Task: estimate the HSE06 result for lanthanum palladium silicide (LaPdSi) (space group P-6m2).
Answer: theoretical band gap E_g 0.00 eV

Task: estimate the PBEsol result for chalcopyrite ZnSiSb₂ (biaxially strained by -0.5% in the (100) plane).
Answer: E_strain 0.376 meV/atom and ⟨σ_∥⟩ (tension positive) -0.448 GPa

Task: estimate the PBEsol result for AgHgPSe4 (space group Pc).
Answer: compression modulus 36 GPa

Task: estimate the LDA result for iron germanide (Fe₃Ge) (space group Pm-3m) (uniaxially strained by -1% along [111]).
Answer: average DOS within approximately ±0.2 eV of the Fermi level 0.940 states/eV per atom, ⟨v_F⟩ 2.090 10⁵ m/s, spin polarization near the Fermi level -67.54 % and highest spin magnetic moment among all atomic sites 2.103 μ_B
Measurements on unstrained Fe3Ge (Pm-3m) find an ordered moment of 2.2 μB (for Fe, by magnetisation measurements).

Q: What does HSE06 give for intermetallic MgZrAuZn (space group F-43m) (in the unit cell of MgZrAuAg)?
A: The average DOS within approximately ±0.2 eV of the Fermi level is 0.362 states/eV per atom and the ⟨v_F⟩ is 6.567 10⁵ m/s.

Task: estimate the r2SCAN+D3(BJ) result for calcium cadmium zinc telluride (CaCd₂ZnTe₄) (space group I-4).
Answer: theoretical band gap E_g 1.69 eV

Task: estimate the HISS result for scandium manganese silicide (ScMn₂Si₂) (space group I4/mmm).
Answer: theoretical band gap E_g 0.00 eV

Q: What does LDA+U give for rubidium chromium fluoride (RbCrF₆) (space group R-3)?
A: The highest spin magnetic moment among all atomic sites is 1.063 μ_B.

Q: What does GW (G₀W₀@r2SCAN) give for MgAl2O4 (space group Cmcm) (+0.5% uniaxial strain along [001])?
A: The theoretical minimum vertical band gap is 8.256 eV.

Task: estimate the vdW-DF2 result for NaBaYWO₆ (space group F-43m).
Answer: theoretical minimum vertical band gap 2.421 eV

Task: estimate the LDA result for In₈PAs₃Sb₄ (space group R3m) (remark: doubtful: it includes the strain energy of another functional's geometry).
Answer: formation energy -0.11 eV per atom

Q: What does r2SCAN give for calcium molybdenum oxide (CaMo₂O₅) (space group Pmmn) (in the unit cell of CaV₂O₅)?
A: The minimum optical phonon frequency ω_min at the Γ point (imaginary modes negative) is -132.5 1/cm.

Q: What does PBEsol give for SnSiO₄ (space group P-42₁m) (remark: without LO-TO splitting)?
A: The highest phonon wavenumber at q = 0 (without LO–TO splitting) is 841 1/cm.

Task: estimate the PBEsol result for BiSeO (space group I4/mmm) (uniaxially strained by +2% along [001]).
Answer: cell parameter a 3.959 Å, unit-cell edge length c 15.69 Å, theoretical density 8.210 g/cm3, average distance from each atom to its closest neighbor 2.357 Å, minimum first-shell distance around Se 2.365 Å and distance from selenium to the furthest atom in its first coordination sphere 2.365 Å

Task: estimate the N12-SX result for CsAsN₂ (space group Fd-3m).
Answer: theoretical minimum vertical band gap 1.571 eV

Task: estimate the SG4 result for Ag7Cu (space group Fm-3m) (on the lattice of Pt7Cu).
Answer: average DOS within approximately ±0.2 eV of the Fermi level 0.271 states/eV per atom

Task: estimate the PET-OMAD-S+D3(BJ) (machine-learned potential) result for LiICl₂ (space group P6₃/mmc) (remark: doubtful: the cell is unstable against strain in DFT).
Answer: compression modulus 26 GPa

Q: What does r2SCAN give for intermetallic Ca₆AgAuIn₄ (space group I4/mmm)?
A: The formation energy is -0.56 eV per atom.

Task: estimate the rMGGAC result for Mg2Zn2S3Te (space group Amm2) (at 4 GPa).
Answer: theoretical minimum vertical band gap 2.147 eV

Q: What does HSE06 give for BaSrCdBr6 (space group Imm2) (remark: without LO-TO splitting)?
A: The highest phonon wavenumber at q = 0 (without LO–TO splitting) is 148 1/cm.

Task: estimate the optB88-vdW result for intermetallic TiPtZnIn (space group F-43m).
Answer: ⟨v_F⟩ 3.454 10⁵ m/s

Task: estimate the MACE-MPA-0 (machine-learned potential) result for strontium gold oxide (Sr₂AuO₄) (space group I4/mmm) (remark: without LO-TO splitting).
Answer: highest phonon wavenumber at q = 0 (without LO–TO splitting) 532 1/cm

Task: estimate the vdW-DF-cx result for strontium selenide (space group R3m).
Answer: theoretical minimum vertical band gap 2.584 eV
In the lab, SrSe (NaCl structure, Fm-3m) shows a smallest direct gap of 4.47 eV (2 K, at X).

Task: estimate the GAM result for cesium aluminum telluride (CsAlTe₂) (space group C2/c).
Answer: directional harmonic mean hole mass ⟨1/m_h*⟩⁻¹ 0.962 m₀

Task: estimate the AM05 result for intermetallic Be₅Pt (space group F-43m) (biaxially strained by -2.4% in the (001) plane).
Answer: cell volume per atom 8.4 Å^3/atom

Q: What does PBEsol give for Al2SiSe (space group I-42d)?
A: The cell volume per atom is 23.3 Å^3/atom.

Q: What does rev-vdW-DF2 give for HfZr3Ge4 (space group Cm) (remark: doubtful: it includes the strain energy of another functional's geometry)?
A: The excess enthalpy over a mechanical mixture of Cmcm ZrGe and Cmcm HfGe is 0.173 meV/atom.

Task: estimate the LDA result for AlB₂N₃ (space group Cm) (uniaxially strained by -3% along [100]).
Answer: theoretical minimum vertical band gap 3.277 eV

Q: What does r2SCAN+D3(BJ)-ATM give for Li₂AcBSe₄ (space group I-42m)?
A: The directional harmonic mean hole mass ⟨1/m_h*⟩⁻¹ is 0.621 m₀ and the maximum zone-centre vibrational frequency of the computational cell is 558.0 1/cm.

Task: estimate the HSE06 result for lutetium copper oxide (Lu₃CuO₆) (space group P-1) (under uniaxial strain of +3% in the [100] direction, other dimensions fixed).
Answer: average distance from each atom to its closest neighbor 2.016 Å, minimum first-shell distance around O 1.834 Å and distance from oxygen to the furthest atom in its first coordination sphere 2.269 Å

Task: estimate the r2SCAN result for intermetallic Pd₈Al (space group I4/mmm).
Answer: cell parameter a 8.271 Å, unit-cell edge length c 3.869 Å, theoretical density 11.02 g/cm3 and average distance from each atom to its closest neighbor 2.716 Å

Task: estimate the PBEsol result for scandium gallium tungsten oxide (ScGaWO₆) (space group P-31c).
Answer: compression modulus 190 GPa